face-centered cubic aluminium, P = 8 GPa
functional: AM05
calculated band gap: 0.00 eV
observed: Al (Fm-3m) at ambient pressure: band gap = 0 eV (a metal, no gap)

2H delafossite copper indium oxide, -2.4% biaxial strain parallel to (0001)
functional: DFT-PBEsol
volume: 13.2 Å³ per atom
observed: unstrained CuInO2 (R-3m): volume = 13.60 Å³/atom (diffraction)

SnGe2Si3N8 (Pm), +2.4% biaxial strain in the (010) plane, other dimensions held
functional: DFT-PBE
calculated band gap: 1.87 eV

YScInN3 (P3m1, trigonal)
functional: DFT-PBEsol
static dielectric constant: 45.4

Sn3ZnO4, sheet, +1.5% biaxial strain in its plane
functional: r2SCAN+rVV10
remark: doubtful
electron affinity: 2.70 eV

zinc-blende GaP (F-43m)
functional: DFT-PBE
static dielectric constant: 12.9
observed: static permittivity = 11.2 (300 K)

SrMgHfTiO6 (Pmm2, orthorhombic)
functional: DFT-PBE
calculated band gap: 2.67 eV

tetragonal titanium(II) hydride, +1% biaxial strain parallel to (110)
functional: PET-OMat-S (machine-learned potential)
energy relative to the unstrained cell: 0.080 meV/atom
mean in-plane stress, positive in tension: 0.112 GPa

Hf2TaSiO8 (P-4m2), at 1.5 GPa
functional: DFT-r2SCAN
density of states within about 0.4 eV of the Fermi level: 0.212 states/eV per atom

MgSn2ZnO4 (P4/nmm)
functional: PBE+D3(BJ)
hole mass (harmonic mean over directions): 0.694 m_e

rhombohedral lanthanum aluminium oxide (R-3c, rhombohedral)
functional: LDA (VWN)
calculated smallest direct gap: 3.980 eV
observed: band gap = 5.6 eV (perovskite)

BaSrZrTiO6 (P42/m, tetragonal)
functional: DFT-PBE
mean electron effective mass: 0.60 electron masses

AlIn3P4 (P-43m)
functional: DFT-PBEsol
calculated smallest direct gap: 1.089 eV
observed: AlIn3P4 (alloy, P63mc): band gap = 2.05 eV (nanostructure, 300 K, cathodoluminescence)

TiVO4 (Pmc21, orthorhombic)
functional: DFT-HSE06
largest spin moment on one atom: 0.772 μB

CaSrTi2O6 (P4/mmm, tetragonal), P = 3 GPa
functional: DFT-PBEsol
mean electron effective mass: 0.52 electron masses

GeBiGaSe4 (I-4m2, tetragonal)
functional: PET-MAD-S 1.6 (machine-learned potential)
formation energy: -0.21 eV per atom